{"compound": "HfZrNi₄Cu₆ intermetallic", "space_group": "Immm, No. 71", "method": "HSE06 hybrid DFT", "calculated band-gap energy [eV]": 0.00}
{"compound": "Al₄PAsSb₂", "space_group": "R3m, No. 160", "system": "+1.2% shear deformation between [11̄00] and [112̄0]", "method": "PET-MAD-S 1.6 (machine-learned potential)", "remark": "without LO-TO splitting", "top zone-centre optical mode [cm⁻¹]": 421}
{"compound": "zinc indium gallium oxide Zn₄InGaO₇", "space_group": "P6₃/mmc, No. 194", "system": "biaxially strained by -1.2% in the (0001) plane", "lab value": "Zn4InGaO7 (amorphous): optical gap 2.85 eV (298 K, nominal target composition, film Zn content differs, Tauc plot)", "method": "DD-r²SCANH", "calculated band-gap energy [eV]": 3.77}
{"compound": "NiAs-type TiS", "system": "biaxially strained by -1.6% in the (101̄0) plane", "method": "HISS", "Fermi-surface average of vF [10⁵ m/s]": 3.556, "energy relative to the unstrained structure [meV/atom]": 4.303, "direction-averaged in-plane stress σip (positive for tension) [GPa]": -4.211}
{"compound": "Sr₂OPo", "space_group": "P4/nmm, No. 129", "system": "+4.5% shear deformation between [001] and [110]", "method": "r2SCAN meta-GGA", "lowest optical-branch frequency at the BZ center (negative for an imaginary mode) [cm⁻¹]": 40.28, "mean high-frequency relative permittivity": 5.287, "mean long-wavelength refractive index": 2.299}
{"compound": "Ag2VPO6", "space_group": "C2/m", "system": "+1% biaxial strain in the (010) plane", "method": "HSE06 hybrid DFT", "calculated band-gap energy [eV]": 3.34}
{"compound": "LaAuCo₂ intermetallic", "space_group": "R3m, No. 160", "method": "HSE06 hybrid DFT", "remark": "doubtful: it relaxed to a cell whose proportions differ from the given one's by over 8%; without LO-TO splitting", "top zone-centre optical mode [cm⁻¹]": 213}
{"compound": "Mn", "space_group": "Fm3̄m, No. 225", "lab value": "Mn (I-43m): volume 12.21 Å³/atom (298 K, diffraction)", "method": "PET-OMAD-S (machine-learned potential)", "volume per atom [A^3/atom]": 10.4}
{"compound": "manganese iron silicide Mn₂FeSi", "space_group": "P4/mmm, No. 123", "method": "PBEsol+SOC", "magnetic moment per atom [μB per atom]": 0.76}
{"compound": "RhIr2", "space_group": "P-3m1", "method": "optB88-vdW", "density of states within about 0.2 eV of the Fermi energy [states/eV per atom]": 1.014, "Fermi-surface average of vF [10⁵ m/s]": 6.203}
{"compound": "Sn₃Ge₄C", "space_group": "P3m1, No. 156", "method": "HISS", "density of states within about 0.2 eV of the Fermi energy [states/eV per atom]": 0.073}
{"compound": "Mo₃NbSe₇Te", "space_group": "P3m1, No. 156", "system": "4.5 GPa", "method": "r²SCAN+D3(BJ)", "density of states within about 0.4 eV of the Fermi energy [states/eV per atom]": 0.238}